## Co2ZnGe2 (P-3m1)
SevenNet-l3i5 (machine-learned potential) results
volume: 14 Å³/atom

## tetragonal ZnNa2SiTe4 (I-4, tetragonal)
hybrid DFT (HSE06) results
volume: 33 Å³/atom

## HfTiMoAg (P4mm)
DFT (r2SCAN) results
volume: 18 Å³/atom

## orthorhombic W2Pd2TiHf (Imm2, orthorhombic), +2.25% uniaxial strain along [010]
rev-vdW-DF2 results
volume: 17 Å³/atom

## trigonal InLiCs2F6 (P-3m1, trigonal)
optB88-vdW results
volume: 18 Å³/atom

## cubic GaCu2Ti (Fm-3m, cubic)
hybrid DFT (HSE06) results
volume: 13 Å³/atom

## Ba3Ca (Pmm2)
DFT (r2SCAN) results
volume: 59 Å³/atom

## orthorhombic InCuSSe (I2_12_12_1, orthorhombic)
r2SCAN+SOC results
volume: 23 Å³/atom

## BaCaTiSnO6 (F-43m)
DFT-PBEsol results
volume: 13 Å³/atom

## rhombohedral GeSb2Se2Te2 (R-3m, rhombohedral)
PET-OMat-S (machine-learned potential) results
volume: 27 Å³/atom

## hexagonal Hf2S (P6_3/mmc, hexagonal), +1.2% uniaxial strain along [11-20]
optPBE-vdW results
volume: 20 Å³/atom

## trigonal Cu2Mg2Ba3As4 (P-3m1, trigonal)
PET-OMat-S (machine-learned potential) results
volume: 27 Å³/atom

## trigonal MoHfZr (P3m1, trigonal)
WC results
volume: 19 Å³/atom

## Sn7Ge3PbSi (P3m1), at 3 GPa
PET-OMat-S (machine-learned potential) results
volume: 30 Å³/atom

## tetragonal MnY2Mg3 (P4/mmm, tetragonal)
DFT-PBEsol results
volume: 23 Å³/atom

## monoclinic Zr3S4Se2 (Cm, monoclinic)
rVV10 results
volume: 24 Å³/atom

## AlB2-type NbB2 (P6/mmm), +0.8% biaxial strain in the (10-10) plane
PET-OMAD-S (machine-learned potential) results
volume: 9 Å³/atom

## Cu2ZnGeTeSe3 (P1)
SevenNet-l3i5 (machine-learned potential) results
volume: 24 Å³/atom

## rhombohedral PbAu5 (R32, rhombohedral)
DFT-PBEsol results
volume: 19 Å³/atom

## orthorhombic V4N (Cmmm, orthorhombic)
PET-OMat-S (machine-learned potential) results
volume: 12 Å³/atom

## trigonal Cu2Mg2Ba3P4 (P-3m1, trigonal)
hybrid DFT (HSE06) results
volume: 24 Å³/atom

## rhombohedral PtNi2Te6 (R-3, rhombohedral)
DFT (r2SCAN) results
volume: 24 Å³/atom

## tetragonal InAgCaSi2 (I-4m2, tetragonal)
HISS results
volume: 21 Å³/atom

## rhombohedral Hg2Cd3S4Te (R3m, rhombohedral)
DFT-PBEsol results
volume: 27 Å³/atom

## GaAl3N3P (Amm2), at 15 GPa
DFT (r2SCAN) results
volume: 12 Å³/atom

## cubic spinel Zn2GeO4
WC results
volume: 10 Å³/atom
experiment: Zn2GeO4 (R-3): volume 13.41 Å³/atom (diffraction)

## tetragonal MgB2GeN4 (I-42m, tetragonal), +2.4% uniaxial strain along [100]
rev-vdW-DF2 results
volume: 9 Å³/atom

## orthorhombic CdP2, -1.2% biaxial strain in the (001) plane
PET-OMat-S (machine-learned potential) results
volume: 24 Å³/atom
experiment: unstrained CdP2 (Pna21): volume 23.07 Å³/atom (diffraction)

## trigonal SrBa2S3 (P-3m1, trigonal)
DFT (LDA) results
volume: 29 Å³/atom

## rhombohedral AlInS3 (R3c, rhombohedral)
DFT-PBEsol results
volume: 19 Å³/atom

## triclinic In6N2P2SbAs (P1, triclinic)
PET-MAD-S 1.6 (machine-learned potential) results
volume: 23 Å³/atom

## orthorhombic Th2ZnMgN4 (Pmm2, orthorhombic)
PET-OMat-S+D3(BJ) (machine-learned potential) results
volume: 15 Å³/atom